Computed values

Q: What does hybrid DFT (HSE06) give for Li8TaNb7O24 [R3, no. 146]?
A: The average volume per atom is 10.5 Å^3/atom.

Q: What does DFT (r2SCAN) give for the (10-1) surface plane of Bi11GaF36 [C2, no. 5]?
A: The surface energy per unit area is 0.40 J/m2.

Task: estimate the DFT (r2SCAN) result for Rh3ZnAl2 [P-3m1, no. 164].
Answer: calculated bandgap energy 0.00 eV

Task: estimate the DFT (PBEsol) result for La3Te4 [I-43d, no. 220].
Answer: magnetic moment per atom 0.00 Bohr magnetons per atom

Task: estimate the hybrid DFT (HSE06) result for AgMg2GaTe4 [Pmn21, no. 31].
Answer: calculated smallest valence-to-conduction band separation at the same k-point 2.18 eV and calculated E_g (with SOC) 1.94 eV

Task: estimate the DFT (r2SCAN) result for the (100) surface plane of Mg2AlAsN4 [P1, no. 1] (remark: may be polar).
Answer: surface energy per unit area 1.72 J/m2

Q: What does DFT (r2SCAN) give for Ba3SrNb2O9 [P63/mmc, no. 194]?
A: The formation energy is -3.17 eV per atom.

Q: What does DFT (r2SCAN) give for ZrMo2O8 [P-3m1]?
A: The shear modulus is 13 GPa and the modulus of elasticity is 34 GPa.

Task: estimate the DFT (r2SCAN) result for Lu2TiO5 [Cmcm].
Answer: mass density 7.15 g/cm3, decomposition energy (negative if stable) 64 meV per atom and E_coh 7.08 eV per atom

Task: estimate the DFT (PBEsol) result for MgTiN2 [R-3m, no. 166].
Answer: shear modulus 164 GPa and modulus of elasticity 392 GPa

Task: estimate the DFT (r2SCAN) result for Gd2Pd2In [P4/mbm, no. 127].
Answer: shear modulus 34 GPa and modulus of elasticity 91 GPa

Task: estimate the r2SCAN+rVV10 result for monoclinic LiVO3 [C2/c].
Answer: calculated bandgap energy 3.42 eV
Experiment gives LiVO3 (C2/c) a band gap of 3.1 eV (powder, 295 K, diffuse reflectance).